{"formula": "PbSi2C3", "sg": "P6_3mc, #186", "case": "neutral C vacancy defect (next to 4 Si), 36-atom supercell, elemental reference states", "xc": "r²SCAN", "remark": "doubtful: it includes the strain energy of another functional's geometry", "energy of formation [eV]": 4.00}
{"formula": "cubic gallium antimonide (110)", "case": "thickness t = 10.8 Å", "xc": "r²SCAN", "⟨d_NN⟩ [angstrom]": 2.642, "extent of the slab's atomic coordinates along the surface normal [angstrom]": 9.195, "smallest interatomic separation [angstrom]": 2.622}
{"formula": "chalcopyrite GaP0.5As0.5 (110)", "sg": "I-42d, #122", "case": "thickness t = 13.7 Å", "xc": "r²SCAN", "remark": "doubtful: it includes the strain energy of another functional's geometry", "E_surf [J/m²]": 0.83}
{"formula": "ordered GeS0.5Se0.5", "sg": "Pmc2_1, #26", "case": "2D slab, 2-layer", "xc": "LDA", "remark": "doubtful", "E_vac − E_VBM [eV]": 5.01, "experiment": "GeS0.5Se0.5 (alloy, Pnma): ionisation energy = 5.6 eV (XPS)"}